Within PBEsol, Au2BiScO4 (P-3m1) (-0.75% biaxial strain in the (0001) plane) is found to have a calculated band gap of 1.15 eV.

Within LDA, HfSi (hafnium monosilicide) (Pnma, no. 62) (constrained to the PtSi lattice) is found to have a density of states within about 0.4 eV of the Fermi level of 0.330 states/eV per atom.

SnSi2O6 (C222, no. 21) was studied in HSE06, where its calculated smallest direct gap equals 5.005 eV.

Within PW91, PtZrSi2 (Pmc21, no. 26) is found to have a density of states within about 0.2 eV of the Fermi level of 0.519 states/eV per atom.

Within r²SCAN, ordered In0.6Al0.4As (Cm, no. 8) (+1.5% (001) biaxial strain) is found to have a longest distance from In to its first shell of neighbours of 2.665 Å and a strain normal to the (001) plane of -1.257 %.

CdZn3O4 (P3m1) was studied in PBE, where its energy of formation equals -1.30 eV per atom.

Within PBEsol+U, a two-dimensional crystal of CrCoS2Br2 is found to have a density of states within about 0.2 eV of the Fermi level of 0.283 states/eV per atom, a spin polarisation near the Fermi level of 95.47 % and a largest spin moment on one atom of 3.082 μB.

Within PBE, orthorhombic nickel monogermanide is found to have a longest distance from Ni to its first shell of neighbours of 2.830 Å.

Within r²SCAN, ordered Ba0.5Sr0.5TiO3 (P4/mmm, no. 123) is found to have a mean electron mass of 0.62 electron masses.

Within LAK, Hf2ZrTiSi4 (Pmm2) is found to have a density of states within about 0.2 eV of the Fermi level of 0.395 states/eV per atom.

Experimentally, unstrained SiO2 (phase not stated) has a band gap of 9.0 eV (300 K). SiO2 (I-4) (-1.5% biaxial strain in the (110) plane) was studied in HSE06@PBE, where its calculated band gap equals 7.54 eV.

Experimentally, LiF (Fm-3m) at ambient pressure has a volume of 8.17 Å³/atom (diffraction). Within LAK, LiF (Fm-3m) (at 6 GPa) is found to have a volume of 7.5 Å³ per atom.

YAgCs2F6 (Fm-3m, no. 225) was studied in LDA, where its mean electron mass equals 0.47 electron masses.

Within PBE, 4H-germanium is found to have a lowest optical phonon at the zone centre (negative if imaginary) of 47.26 cm⁻¹.

BiInS2 (P3m1, no. 156) (constrained to the AgBiS2 lattice) was studied in rev-vdW-DF2, where its mean distance to the nearest neighbour equals 2.684 Å and its mean distance from the In site to its 4 nearest neighbours equals 2.691 Å.

Li5SbO (F-43m) was studied in PBE+D3(BJ), where its hole mass (harmonic mean over directions) equals 0.235 m_e.

Within PBE+U, MnAgGeO4 (P6222, no. 180) is found to have a largest spin moment on one atom of 3.900 μB.

TaMoW2 (F-43m) was studied in PBEsol, where its elastic constant C44 equals 113.5 GPa, its Poisson's ratio (Hill average) equals 0.306, its longitudinal speed of sound in a polycrystal equals 5.230 km/s, its transverse speed of sound in a polycrystal equals 2.767 km/s and its elastic Debye temperature equals 365.4 K.

Within HSEsol, ordered Ba0.5Ca0.5TiO3 (P4/mmm, no. 123) (constrained to the BaSrTi2O6 lattice) is found to have a calculated band gap of 3.20 eV.

When Cs2TiF6 (P-3m1) is measured, the volume is 18.59 Å³/atom (295 K, diffraction). Cs2TiF6 (cesium hexafluorotitanate(IV)) (P-3m1, no. 164) was studied in PBEsol, where its volume equals 18.1 Å³ per atom.

Within MS2, ordered InP0.75As0.25 (Pm, no. 6) (remark: doubtful: it includes the strain energy of another functional's geometry) is found to have an energy of formation of -0.23 eV per atom.

ordered Hf0.25Zr0.75O2 (Pmm2, no. 25) (+1.6% (100) biaxial strain) was studied in PET-OMat-S (machine-learned potential), where its energy relative to the unstrained cell equals 4.525 meV/atom and its mean in-plane stress, positive in tension equals 3.728 GPa.

SnPdRhCo (F-43m, no. 216) (pressure: 15 GPa) was studied in LAK, where its density of states within about 0.2 eV of the Fermi level equals 0.547 states/eV per atom, its mean Fermi velocity equals 5.052 10⁵ m/s, its spin polarisation near the Fermi level equals -21.56 % and its largest spin moment on one atom equals 2.080 μB.

Within BLYP, WTi3Si4 (Pmm2) is found to have a density of states within about 0.2 eV of the Fermi level of 0.524 states/eV per atom.

A two-dimensional crystal of ordered WS1.5Se0.5 (uniaxial strain of +1.5% parallel to the shortest primitive vector) was studied in r²SCAN, where its calculated smallest direct gap equals 1.911 eV.

Within SevenNet-l3i5 (machine-learned potential), Y2AsPSe8 (I-4m2, no. 119) is found to have an elastic constant C44 of 14.51 GPa, a Poisson's ratio (Hill average) of 0.353, a longitudinal speed of sound in a polycrystal of 3.427 km/s, a transverse speed of sound in a polycrystal of 1.634 km/s and an elastic Debye temperature of 176.5 K.

Within PBE0@PBE, Ga2YLaO6 (P4/mmm, no. 123) (pressure: 2 GPa) is found to have a calculated smallest direct gap of 6.039 eV.

NbTaO5 (Pm, no. 6) (+3% (001) biaxial strain) was studied in PBEsol (remark: doubtful), where its mean electron mass equals 0.43 electron masses.

Measurements on unstrained NaNbO3 (Pbcm) find a volume of 11.89 Å³/atom (diffraction). Within PBE, tetragonal NaNbO3 (P4/mbm) (+2% biaxial strain in the (110) plane) is found to have a volume of 12.7 Å³ per atom.

Within MACE-MPA-0 (machine-learned potential), a two-dimensional crystal of PbO (plumbous oxide) (under an in-plane biaxial strain of -0.5%) is found to have an energy relative to the unstrained cell of 0.354 meV/atom and a mean in-plane stress, positive in tension of -0.284 N/m.

Within PBE, ordered Mg0.25Zn0.75O (Amm2, no. 38) is found to have a volume of 12.3 Å³ per atom.

Within HSE06@PBE, ordered Sn0.5Ge0.5O2 (Cmmm, no. 65) (+1% uniaxial strain parallel to [001]) is found to have a calculated smallest direct gap of 2.292 eV.